DFT results

cubic Fe<sub>2</sub>Lu (No. 227) by PBEsol => cell volume per atom 14 Å3/atom
orthorhombic Nb<sub>2</sub>O<sub>5</sub>Rb (No. 65) by WC => density of states N(E) averaged over approximately E<sub>F</sub> ± 0.4 eV 0.207 states/eV per atom
MgO (Fm-3m), +0.8% biaxial strain in the (001) plane by HSE06@PBE => computed E<sub>g</sub>^dir 6.383 eV; vs lab value: unstrained MgO (magnesia, Fm-3m): band gap = 7.8 eV
Cd5ZnTe6 (R3) by PBEsol => calculated density 5.825 g/cm^3, ⟨d<sub>NN</sub>⟩ 2.735 Å, lattice parameter a 7.850 Å, c-axis lattice parameter 22.32 Å, mean bond length between the Te site and its 4 nearest neighbours 2.782 Å
tetragonal perovskite O<sub>3</sub>RuSr (No. 140) by PBEsol => cell volume per atom 12 Å3/atom; vs lab value: O3RuSr (Pnma): volume = 12.08 Å³/atom (diffraction)
trigonal AsAuClTl (No. 156), P = 2 GPa by rev-vdW-DF2 (remark: doubtful) => mean magnitude of the group velocity on the Fermi surface 3.187 10⁵ m/s
Pb4S3Te (Cm) by LDA (remark: doubtful) => formation energy from the elements -0.4 eV per atom
trigonal AlLaO<sub>3</sub> (No. 156) by r2SCANh => computed energy band gap 3.7 eV; vs lab value: AlLaO3 (perovskite, R-3c): band gap = 5.6 eV
HfZr3S8 (I-42m) by PBEsol (remark: doubtful: it includes the strain energy of another functional's geometry) => formation energy from the elements -1.6 eV per atom
Se<sub>6</sub>Ti<sub>2</sub>Zr, sheet by PBEsol => computed energy band gap 0.0 eV
AlB<sub>2</sub>Mn<sub>2</sub> MAB phase (No. 65) by r²SCAN => net magnetization 0.2 μ_B/atom
orthorhombic Ba<sub>2</sub>FeO<sub>6</sub>V (No. 25), [100] axis strained uniaxially by -2.4% by PBEsol => net magnetization 0.4 μ_B/atom
rhombohedral CoFe<sub>2</sub>Y (No. 166) by PBE => lattice parameter a 5.094 Å, c-axis lattice parameter 24.39 Å
alpha-AuF<sub>6</sub>O<sub>2</sub>, (001) biaxial strain, ε = +1.5% by rev-vdW-DF2 => strain-induced change in total energy 0.000 meV per atom, mean in-plane stress σ<sub>∥</sub> (positive = tensile) 0.458 GPa
HgZn3S3Se (P3m1) by PBEsol (remark: without LO-TO splitting) => highest-frequency Γ mode without LO–TO splitting 332 1/cm
rhombohedral FePd (No. 166), AFM, alternating (10-11) planes by PBEsol => density of states N(E) averaged over approximately E<sub>F</sub> ± 0.4 eV 1.205 states/eV per atom, highest spin moment of any atom 2.744 Bohr magnetons, ΔE relative to the FM-initialized calculation 119.1 meV per Fe atom; vs lab value: FePd (CuAu (L1_0) type, ordered, P4/mmm): ordered moment = 2.9 μB (for Fe, extrapolated to 0 K, neutron diffraction and magnetization)